Calculated properties

When SrZnF4 in I41/a (temperature: 300) is calculated with Boltzmann equation in r2SCAN, the lattice thermal conductivity (κxx + κyy + κzz)/3 at room temperature in r2SCAN is 1.91 W/(m K), the r2SCAN BTE phonon thermal conductivity κph in the direction of poorest heat conduction at room temperature is 1.72 W/(m K), the ratio of maximum to minimum directional lattice thermal conductivity at room temperature from the Boltzmann transport equation with the r2SCAN functional is 1.16, the r2SCAN BTE mode-averaged phonon linewidth normalized by frequency at room temperature is 5.4 % and the fraction of the phonon thermal conductivity carried by interband tunneling at room temperature (r2SCAN BTE) is 24 %.
When Sr3SnS4 in Cmc21 is calculated with r2SCAN, averaged at 300 K, the ⟨mh*⟩ is 0.21 mₑ.
When Bi2MgHfO6 in R3 (temperature: 300) is calculated with Boltzmann equation in PET-MAD, on a structure that the potential relaxed and DFT didn't, the coherence fraction κC/κL at room temperature (MLIP, BTE) is 21 %, the 4-phonon scattering normalised by total scattering for heat-transporting modes at room temperature (phonon Boltzmann equation, MLFF) is 12 % and the thermal-conductivity-weighted median phonon mean free path at room temperature from the BTE with a machine-learning interatomic potential is 28.9 nm.
When Ba3Al2Ge2 in Immm is calculated with phonons alone in r2SCAN, at 300 K, the r2SCAN electron mean free path at room temperature is 4.9 nm.
When KScS2 in R-3m is calculated with HSE06, on the structure from r2SCAN, of the electrons alone, at long wavelengths, the refractive index from the HSE06 hybrid functional is 2.188 and the birefringence Δn calculated with HSE06 is 0.303.
We ran r2SCAN on Cu3Zr5Te12 in P-3m1 and found that its TDDFT reflectance at 58.4 nm is 3.1 %, its TDDFT reflectance at 30.4 nm is 0.44 %, its inverse absorption coefficient α⁻¹ at 58.4 nm from time-dependent density functional theory is 38.5 nm and its inverse absorption coefficient α⁻¹ at 30.4 nm from time-dependent density functional theory is 20.2 nm.
We ran r2SCAN+rVV10 on MoO3·2H2O in C2/m and found that its average volume per atom is 10 Å3/atom.
We ran r2SCAN on beta-Zr2O(PO4)2 and found that its calculated minimum direct band gap is 5.00 eV.
When KCd4As3 in R-3m is calculated with r2SCAN+rVV10, the crystal density is 5.73 g/cm^3, the energy above the convex hull of competing phases is -27 meV/atom and the atomisation energy per atom is 2.26 eV/atom.
When WB2Se2S2 in P-6m2 is calculated with rev-vdW-DF2, the formation energy per atom is -0.4 eV/atom.
We ran r2SCAN+rVV10 on Li3AuSn in R3m and found that its formation energy per atom is -0.5 eV/atom.
We ran vdW-DF3-opt2 on NbSiTe in P4/nmm and found that its crystal density is 6.61 g/cm^3, its energy above the convex hull of competing phases is 35 meV/atom and its DOS at the Fermi level is 0.49 per eV per atom.
We ran r2SCAN on W2Os2Al11 in P-1 and found that its crystal density is 7.58 g/cm^3, its atomisation energy per atom is 5.09 eV/atom and its DOS at the Fermi level is 0.145 per eV per atom.
We ran r2SCAN on NaCdF3 in Pnma and found that its average volume per atom is 14 Å3/atom.
When Sr2CdCl4F2 in P-4m2 is calculated with r2SCAN+D3, the average volume per atom is 22 Å3/atom.
When Y2BeB3 in Pmm2 is calculated with r2SCAN, the maximum atomic magnetic moment μ_max is 0.08 μB, the spontaneous magnetization is 0.06 T and the modulus of the electron spin polarization P(EF) is 1 %.
When Na2CO3 in C2/c is calculated with r2SCAN, the crystal density is 2.08 g/cm^3, the energy above the convex hull of competing phases is 45 meV/atom and the atomisation energy per atom is 4.88 eV/atom. As measured, Na2CO3 (C2/m) has a density of 2.53 g/cm³ (293 to 298 K) and a cohesive energy of 2809.5 kJ/mol, or 4.8531 eV per atom (enthalpy of atomisation at 298.15 K).
When alpha-BiB3O6 is calculated with HSE06 with spin-orbit coupling, the HSE06 single-axis weight of the spin polarisation at the bottom of the conduction band is 63 %, the CBM spin splitting (HSE06) is 336 meV, the Eg (HSE06+SOC) is 4.93 eV, the HSE06 spin-splitting energy ΔE at the VBM is 64 meV, the HSE06 conduction-band-edge Rashba constant is 0.88 eV Å and the overall proportion of CBM spin polarization along one axis from HSE06 is 61 %. In the lab, it shows a band gap of 4.55 eV (single crystal).
We ran at 0 K, r2SCAN on Pb2CdWO6 in R3 and found that its maximum clamped Pockels coefficient r^S is 12.96 pm/V, its maximum clamped electro-optic figure of merit n³r is 175.8 pm/V and its clamped n³r/ε in the optimal direction (ε parallel to the applied field) is 4.80 pm/V.
When Ba2SrI6 in P-62m is calculated with HSE06, the calculated bandgap is 3.7 eV.
When Ba3LuSb2O9 in Immm (gap: G0W0, wavelength: 285, thickness: 500) is calculated with G0W0 from r2SCAN, the calculated G₀W₀ quasiparticle gap to which the spectrum is aligned is 3.36 eV and the quasi-particle gap from single-shot GW is 3.36 eV.
We ran anisotropic Eliashberg theory in PBEsol on Zr6MoBi2 in P-62m and found that its superconducting critical temperature Tc (anisotropic Migdal–Eliashberg) is 1.3 K.
We ran r2SCAN+rVV10, averaged at 300 K on TlInS2 in C2/c and found that its ⟨mh*⟩ is 0.44 mₑ.
When Cs3RhClF5 in Cm is calculated with HSE06, the calculated bandgap is 4.2 eV.